Simulation summary

LaAuGe [P63mc], +1.5% biaxial strain in the (0001) plane, other dimensions held by GGA-PBEsol (remark: doubtful) -> density of states within about 0.2 eV of the Fermi energy 0.139 states/eV per atom
Hf$_2$Au [I4/mmm] by PBE+rVV10L -> volume per atom 20.3 Å3/atom [experimental value: volume = 20.19 Å³/atom (diffraction)]
hcp Cd [P6$_3$/mmc], at 2 GPa by DFT-LDA -> min. optical phonon freq. at Γ (imag. as negative) 48.19 cm⁻¹
rock-salt PbTe [Fm-3m], +1% biaxial strain in the (001) plane by PET-OMat-S (machine-learned potential) -> volume per atom 36.1 Å3/atom [experimental value: unstrained PbTe (Fm-3m): volume = 33.61 Å³/atom (298 K, diffraction)]
RuPtAgAl [F$\bar{4}$3m] by PET-OMAD-S (machine-learned potential) (remark: without LO-TO splitting) -> ω$_{max}$(Γ) 261 cm⁻¹
WHfN$_2$ [P$\bar{6}$m2] by GGA-PBEsol -> computed band gap 0.00 eV
BeZn2S3 [P3m1], +3% biaxial strain in the (10-10) plane, other dimensions held by B3LYP -> computed lowest direct bandgap 4.058 eV
Pt$_2$Al$_3$ [P$\bar{3}$m1], +3% (0001) biaxial strain by r2SCAN meta-GGA -> strain energy per atom 27.21 meV/atom, average of the two in-plane principal stresses (tension taken as positive) 8.761 GPa